Simulation summary

Crystal  Symmetry  System  Method  Remark  Result  observed
HfZrTiO6  I4mm  -  r2SCAN  -  lattice constant a 3.524 Å; lattice constant c 14.96 Å; density 7.397 g/cm³; mean distance to the nearest neighbour 2.147 Å  -
Pb₂CdSnTe₄  R3m  P = 1.5 GPa  HSE06  -  calculated smallest direct gap 0.894 eV  -
MoIr3Si5  P3m1  -  HSE06  -  elastic constant C33 368.9 GPa; elastic constant C44 58.11 GPa; Poisson's ratio (Hill average) 0.365; longitudinal speed of sound in a polycrystal 5.650 km/s; transverse speed of sound in a polycrystal 2.606 km/s; elastic Debye temperature 350.2 K  -
Cs₂Rb₂Mg₄Sb₃As  I4mm  at the lattice parameters of Cs₂K₂Mg₄Sb₃As  HSE06  -  calculated band gap 1.66 eV  -
ordered GaAs₀.₄Sb₀.₆  R3m  -  r2SCAN  -  volume 26.4 Å³/atom  -
Ir₂Cu₂Al₃  I4mm  -  PET-OMat-S (machine-learned potential)  -  lowest optical phonon at the zone centre (negative if imaginary) 76.97 cm⁻¹  -
NaAu₃HfTe₄  P-43m  +2.4% (001) biaxial strain  r2SCAN  -  hole mass (harmonic mean over directions) 0.341 m_e; energy relative to the unstrained cell 5.138 meV/atom; mean in-plane stress, positive in tension 1.115 GPa  -
BaBi₂HfO₆  R3  -  HSE06  -  lattice constant a 6.076 Å; lattice constant c 15.36 Å; density 8.417 g/cm³; mean distance to the nearest neighbour 2.181 Å; shortest distance from Bi to its first shell of neighbours 2.197 Å; longest distance from Bi to its first shell of neighbours 2.648 Å  -
Sc₂CoGaGe  C2/m  -  r2SCAN+rVV10  doubtful: it includes the strain energy of another functional's geometry  energy of formation -0.70 eV/atom  -
TaPt₆Ga  Cmmm  -  MACE-MPA-0 (machine-learned potential)  -  energy of formation -0.60 eV/atom  -
Hf₂Co₃Si₄  P-3m1  -  PET-OMat-S (machine-learned potential)  -  lowest optical phonon at the zone centre (negative if imaginary) 70.12 cm⁻¹  -
Cs₂AuBi  Cmcm  +3% (001) biaxial strain  PET-OMat-S (machine-learned potential)  -  volume 47.9 Å³/atom  -
Ba₂BiTaO₆  C2/m  -3% (010) biaxial strain  CAM-B3LYP  -  calculated band gap 6.32 eV  Ba2BiTaO6 (R-3): band gap 3.2 eV (film, 40 nm, optical absorption)
PtPd₃Ge₄  Pm  -  r2SCAN  -  density of states within about 0.2 eV of the Fermi level 0.251 states/eV per atom  -
In₂B₂PAs₃  Cm  +0.75% (010) biaxial strain  r2SCAN  -  longest distance from In to its first shell of neighbours 2.638 Å; strain normal to the (010) plane -0.447 %  -
Co₂Al₃  P-3m1  -  r2SCAN  without LO-TO splitting  top optical phonon 396 cm-1  -
NbCdI₄  C2/m  +2.25% [001]/[010] shear strain  rev-vdW-DF2  -  calculated band gap 0.00 eV  -
Sc₄CoPd₂Zn  R-3m  -  mBEEF  -  density of states within about 0.2 eV of the Fermi level 0.575 states/eV per atom  -
Pd₅Pt  P-62m  -  HSE06  -  density of states within about 0.2 eV of the Fermi level 1.396 states/eV per atom  -
Rb₂Pt₃S₄  Fmmm  biaxially strained by -3% in the (001) plane, cell otherwise fixed  HSE06@PBE  -  calculated band gap 2.26 eV  -
Ti₂Ni₄SnGa  P4/mmm  -  PBEsol  -  lowest optical phonon at the zone centre (negative if imaginary) 93.60 cm⁻¹  -
L12 Pd₃Sn  -  -3% (001) biaxial strain  HSE06  -  calculated band gap 0.00 eV  -
Ta₄Pd₃Au  Pm  -0.5% (100) biaxial strain  HSE06  -  density of states within about 0.2 eV of the Fermi level 0.547 states/eV per atom  -
C₂₈H₂₀N₂O₂S₂  P2₁/c  P = 1 GPa  r2SCAN+D3(BJ)  -  lowest optical phonon at the zone centre (negative if imaginary) 35.25 cm⁻¹  -